Formula; Symmetry; Case; Functional; Remark; Result; lab value
intermetallic Mg3Y3Ir2Au; P-62m; -; optB88-vdW; -; electronic DOS in a window of about ±0.2 eV centered on the Fermi energy 0.643 states/eV per atom; -
ilmenite CdSnO3; R-3; neutral C interstitial, 40-atom cell; r²SCAN+D3(BJ); -; "computed largest energy gap near the Fermi level 2.120 eV; computed energy gap between occupied and unoccupied states 0.017 eV"; undoped CdSnO3 (ilmenite, R-3): band gap = 3.07 eV
Ca2Pd3AuSi4 (calcium palladium gold silicide); P-4m2; -; vdW-DF3-opt1; -; electronic DOS in a window of about ±0.4 eV centered on the Fermi energy 0.472 states/eV per atom; -
intermetallic Ta4Ru5Zn; P4/mmm; neutral V_Ta center (8-fold site), supercell size: 40 atoms, reference: pure elements; PET-MAD-S 1.6 (machine-learned potential); -; defect formation energy 0.7 eV; -
(110)-oriented half-Heusler LuPtSb surface; -; film 11.4 angstroms in thickness; r2SCAN meta-GGA; doubtful: it includes the strain energy of another functional's geometry; E_surf 1.3 J/m^2; -
YCo2Si2 (yttrium cobalt silicide); I4/mmm; -; HSE06 hybrid DFT; doubtful: it includes the strain energy of another functional's geometry; enthalpy of formation -0.7 eV per atom; -
Hf4S4Te3Se; -; 2D sheet; rev-vdW-DF2; -; VBM depth below vacuum 5.2 eV; -
intermetallic W3Mo3RuIr; R3; neutral Ru_Ir center, 32-atom simulation cell; r²SCAN+SOC; -; electronic DOS in a window of about ±0.4 eV centered on the Fermi energy 0.946 states/eV per atom; -
CaBi2HfO6 (calcium bismuth hafnium oxide); R3; Ge_Bi center (site 2 of 2), 1 in every 6 substituted; TASK; -; "net spin magnetic moment per cell 1 Bohr magnetons; largest single-site spin moment (m_max) 0.408 Bohr magnetons"; -
intermetallic SrPd2Ga3; P6/mmm; neutral V_Ga center, 36-atom simulation cell; BEEF-vdW; -; electronic DOS in a window of about ±0.4 eV centered on the Fermi energy 0.503 states/eV per atom; -
(100)-oriented ZnInNO surface; Pca21; film 5.9 angstroms in thickness; HSE06 hybrid DFT; -; VBM depth below vacuum 5.7 eV; -
Y2Sc3InN6 (yttrium scandium indium nitride); P4mm; Al_In center, 1 in every 4 substituted; r2SCAN meta-GGA; -; "computed largest energy gap near the Fermi level 0.589 eV; computed energy gap between occupied and unoccupied states 0.589 eV"; -
(100)-oriented intermetallic Sc2Zn2Al surface; P4/mbm; film 13.4 angstroms in thickness; SG4; -; work function φ 3.2 eV; -
Ca2PbSnO6 (calcium lead tin oxide); P21/c; (010) facet, film 8.7 angstroms in thickness; HSE06 hybrid DFT; -; "average nearest-neighbour interatomic distance 2.077 Å; vertical distance between the film's topmost and bottommost nuclei 7.732 Å; separation of the closest pair of atoms 1.945 Å"; -
WMoVSe6; Cm; sheet, 1 layer; DFT-LDA; -; work function φ 5.7 eV; -
ZrTiPd2Cu2Al2; P-4m2; -; r2SCAN meta-GGA; -; electronic DOS in a window of about ±0.4 eV centered on the Fermi energy 0.428 states/eV per atom; -
tantalum disulfide (TaS2); R-3m; Pt_Ta center, 12.5% Pt substitution; HSE06 hybrid DFT; -; electronic DOS in a window of about ±0.4 eV centered on the Fermi energy 0.388 states/eV per atom; -
Ga4P2AsSb; P2221; Si substituting for As, 1 in 4; DFT-LDA; -; "computed largest energy gap near the Fermi level 0.277 eV; computed energy gap between occupied and unoccupied states 0.000 eV"; -
intermetallic CaLaAuCu; F-43m; neutral V_Au center, 32-atom simulation cell; HSE03; -; electronic DOS in a window of about ±0.4 eV centered on the Fermi energy 0.611 states/eV per atom; -
MoReS4 (molybdenum rhenium sulfide); -; neutral V_Mo center (site 1 of 2) in a sheet, supercell size: 36 atoms, reference: pure elements; HSE06 hybrid DFT; doubtful: it includes the strain energy of another functional's geometry; defect formation energy 5.6 eV; -
HfZrN (hafnium zirconium nitride); P3m1; (11-20) facet, film 8.1 angstroms in thickness; r2SCAN meta-GGA; -; E_surf 2.2 J/m^2; -
Ba2In2O5; C2/m; K substituting for Ba, 25% K; HISS; -; "computed largest energy gap near the Fermi level 3.211 eV; computed energy gap between occupied and unoccupied states 3.211 eV; net spin magnetic moment per cell 1 Bohr magnetons; largest single-site spin moment (m_max) 0.617 Bohr magnetons"; Ba2In2O5 (Ima2): optical gap = 2.94 eV (at an unstated temperature, by diffuse reflectance spectroscopy, on a polycrystal)
Sr8MgIn2; Immm; Al substituting for In, 1 in 6; HSE12s; -; electronic DOS in a window of about ±0.4 eV centered on the Fermi energy 0.718 states/eV per atom; -
Mn3Ni2; P4/mmm; (001) surface, 7.6 Å film; GGA-PBEsol; doubtful; net magnetization 1.1 μB per atom; -